Calculations on PZO (PbZrO3) (Amm2, no. 38) with DD-r²SCANH with spin-orbit coupling yield a smallest vertical gap relative to the band gap E_g, both from DD-r2SCANH of 0.31 eV.
With DD-r²SCANH with spin-orbit coupling, we obtain for In3GaO6 (R-3, no. 148) a smallest vertical gap relative to the band gap E_g, both from DD-r2SCANH of 0.08 eV.
With DFT (r2SCAN), we obtain for Tb3Ir3Ga8 (Immm, no. 71) a volumetric mass density of 10.65 g/cm3, an energy above the convex hull of competing phases of 59 meV per atom and a Fermi-level density of states of 0.44 per eV per atom.
With a fit to the RPA's screening (on r²SCAN's bands), we obtain for NaGaP (C2/m) an inverse range of the dielectric screening of 1.16 Å⁻¹.
Calculations on a (331)-oriented surface of Ti6Ni16Ge7 (Fm-3m, no. 225) (spin-restricted) with DFT (r2SCAN) yield a specific surface energy of 2.07 J/m^2.
Calculations on Sc3MgPt2 (Pmc21) with DFT (r2SCAN) yield a volumetric mass density of 7.59 g/cm3, an energy above the convex hull of competing phases of 17 meV per atom, an E_coh of 5.18 eV atom⁻¹ and a Fermi-level density of states of 0.93 per eV per atom.
With DFT (r2SCAN), we obtain for a (001)-oriented surface of TiGe (Pnma, no. 62) a specific surface energy of 1.33 J/m^2.
Calculations on a (10-12)-oriented surface of Os2B3 (P63/mmc, no. 194) with DFT (r2SCAN) yield a WF of 5.16 eV.
Calculations on the (201) surface of NaCdBi (Pnma) with r²SCAN+rVV10 yield a WF of 3.51 eV.
With DFT (r2SCAN), we obtain for Ca11(CN2)2N6 (P42/mnm, no. 136) a volumetric mass density of 2.68 g/cm3, an energy above the convex hull of competing phases of 3 meV per atom and an E_coh of 4.74 eV atom⁻¹.
With r²SCAN+rVV10, we obtain for TlZnScS3 (Cmcm) a total magnetic moment per atom of 0.00 μ_B/atom.
Calculations on Hf2Ti3Ge3 (P63/mcm, no. 193) with DFT (r2SCAN) yield a calculated energy band gap of 0.00 eV.
With DFT (r2SCAN), we obtain for a (100)-oriented surface of KHg (P-1, no. 2) a WF of 2.14 eV.
Calculations on cadmium thiogermanate (Cd4GeS6) (Cc, no. 9) with hybrid DFT (HSE06) yield a volume per atom of 24.1 A^3/atom. In experiments on Cd4GeS6 (Cc), the volume is 23.06 Å³/atom (293 K, diffraction).
With r²SCAN+U, we obtain for CoW7(P2O7)8 (P-1) a shear modulus of 45 GPa and a Young's modulus of 108 GPa.
With r²SCAN+U, we obtain for Sr16Ni15IrO48 (P-1) a bulk modulus B of 102 GPa.